Calculated properties

fluorite-type CoSi₂ [Fm-3m, #225] (-2% isotropic strain within the (001) plane) was studied in PBE, where its DOS within ~0.2 eV of E_F equals 0.338 states/eV per atom and its avg. Fermi velocity v_F equals 7.460 10⁵ m/s.

Within MACE-MPA-0 (machine-learned potential), C₂MoSi [P6₃mc, #186] (+2% isotropic strain within the (0001) plane) (remark: without LO-TO splitting) is found to have a top zone-centre optical mode of 626 1/cm.

Within SCAN, 4H-SiC [P63mc] (+1% biaxial strain in the (10-10) plane) is found to have a ΔE vs. the undeformed cell of 3.735 meV/atom and a mean biaxial stress (tension positive) of 5.567 GPa.

Within AM05, AlN [Fm-3m, #225] is found to have a volume per atom of 8 Å3/atom. When AlN (P63mc) is measured, the volume is 10.43 Å³/atom (diffraction).

ordered Al₀.₅Ga₁.₅O₃ [R3, #146] (+1.5% isotropic strain within the (0001) plane) was studied in PBE, where its low-frequency dielectric constant equals 16.

Cr₃P₂Ru₃ [Pm, #6] (+2% isotropic strain within the (010) plane) was studied in PBEsol, where its volume per atom equals 13 Å3/atom.

Ge₂OSZr₂ [P4mm, #99] was studied in MACE-MPA-0 (machine-learned potential), where its formation energy equals -1.3 eV per atom.

ordered Cd₀.₇₅Hg₀.₂₅Te [Pm, #6] (+3% uniaxial deformation along [010]) was studied in PBE, where its largest Cd–ligand distance in the first coordination shell equals 2.881 Å and its average transverse strain equals -1.004 %.